Task: estimate the MACE-MPA-0 (machine-learned potential) result for ordered InTa0.75Nb0.25O4 (C2, No. 5).
Answer: average volume per atom 12.6 Å³ per atom

Task: estimate the SevenNet-0 (machine-learned potential) result for ordered SrNiSn0.5Si0.25Ge1.25 (Cm, No. 8).
Answer: average volume per atom 21.2 Å³ per atom

Task: estimate the PET-OMAD-S (machine-learned potential) result for ordered Sr1.5Ca0.5NH (R-3m, No. 166).
Answer: average volume per atom 18.2 Å³ per atom

Task: estimate the HSE06 result for HgAl2Se2Te2 (C2, No. 5).
Answer: average volume per atom 29.5 Å³ per atom

Task: estimate the PET-OMat-S (machine-learned potential) result for Ta4CrMn (P4/mmm).
Answer: average volume per atom 15.9 Å³ per atom

Q: What does PBEsol give for Sr2OPo (P4/nmm)?
A: The average volume per atom is 27.3 Å³ per atom.

Task: estimate the HSE06 result for ordered Mg0.4Cd0.6Se0.4Te0.6 (Imm2, No. 44).
Answer: average volume per atom 31.9 Å³ per atom

Measurements on LaNiGa (P21/c) find a volume of 20.64 Å³/atom (diffraction).
Q: What does PET-OMat-S (machine-learned potential) give for LaNiGa (P6_3/mmc, No. 194) (remark: doubtful: it relaxed to a cell whose proportions differ from the given one's by over 8%)?
A: The average volume per atom is 21.2 Å³ per atom.

Task: estimate the PET-OMAD-S (machine-learned potential) result for Pd3Se4 (C2/m).
Answer: average volume per atom 18.8 Å³ per atom

Task: estimate the r2SCAN result for ordered CaAs0.25P1.75 (Cm, No. 8).
Answer: average volume per atom 20.6 Å³ per atom

Q: What does PET-OMat-S (machine-learned potential) give for Rb2RhCo2S4 (Fmmm, No. 69)?
A: The average volume per atom is 23.6 Å³ per atom.

Q: What does PBEsol give for CaZnIn2N2 (Imma, No. 74)?
A: The average volume per atom is 16.5 Å³ per atom.

Task: estimate the PBEsol result for YZrN2 (P4/mmm, No. 123).
Answer: average volume per atom 12.9 Å³ per atom

Q: What does r2SCAN give for SrSbO3 (C2/m)?
A: The average volume per atom is 14.3 Å³ per atom.

Task: estimate the HSE06 result for CaPdP (Pmc2_1, No. 26).
Answer: average volume per atom 19.8 Å³ per atom

Q: What does PBEsol give for Ca6Cu6AsP3Sb2 (P-6, No. 174)?
A: The average volume per atom is 18.4 Å³ per atom.

Q: What does r2SCAN give for NaFeGe2O6 pyroxene (remark: not the ground state)?
A: The average volume per atom is 11.8 Å³ per atom.

Q: What does HSE06+D3 give for Sb2S2Te (R-3m, No. 166)?
A: The average volume per atom is 27.1 Å³ per atom.

Q: What does r2SCAN give for CaIn2Ir4Ge4 (I-42m)?
A: The average volume per atom is 19.0 Å³ per atom.

In the lab, K4ZnP2 (R-3m) shows a volume of 34.53 Å³/atom (diffraction).
Task: estimate the MACE-MPA-0 (machine-learned potential) result for K4ZnP2 (R-3m, No. 166).
Answer: average volume per atom 34.2 Å³ per atom

Q: What does LDA give for Zr2MoGe2 (P4/mbm, No. 127)?
A: The average volume per atom is 17.0 Å³ per atom.

Q: What does PET-OMat-S (machine-learned potential) give for MgHfNi2 (P4/mmm)?
A: The average volume per atom is 15.0 Å³ per atom.

Q: What does PBEsol give for V5Al2 (C2/m, No. 12)?
A: The average volume per atom is 13.6 Å³ per atom.

Experiment gives SrTiO3 (I4/mcm) a volume of 11.84 Å³/atom (diffraction).
Task: estimate the SevenNet-0 (machine-learned potential) result for tetragonal SrTiO3 (I4/mcm, No. 140).
Answer: average volume per atom 12.3 Å³ per atom

Q: What does PBEsol give for AuAgBiSe3 (P2_1/m, No. 11)?
A: The average volume per atom is 23.9 Å³ per atom.

Measurements on In2Si2O7 (C2/m) find a volume of 11.89 Å³/atom (300 K, diffraction).
Q: What does PBEsol give for In2Si2O7 (C2/m)?
A: The average volume per atom is 12.1 Å³ per atom.

Q: What does PBEsol give for Sc2CuGe2 (C2/m, No. 12)?
A: The average volume per atom is 17.0 Å³ per atom.

Q: What does PBEsol give for ZrGe3O8 (P2)?
A: The average volume per atom is 10.0 Å³ per atom.

Task: estimate the r²SCAN+D3(BJ)-ATM result for YS2 (P-1, No. 2).
Answer: average volume per atom 22.7 Å³ per atom

Q: What does r2SCAN give for Ir2Ni (I4/mmm, No. 139)?
A: The average volume per atom is 13.1 Å³ per atom.

Q: What does MACE-MPA-0 (machine-learned potential) give for ordered BaZn2Si0.5Ge1.5O7 (Pm, No. 6)?
A: The average volume per atom is 15.5 Å³ per atom.

Q: What does PBEsol give for SrInAlTe4 (P4/nbm)?
A: The average volume per atom is 33.9 Å³ per atom.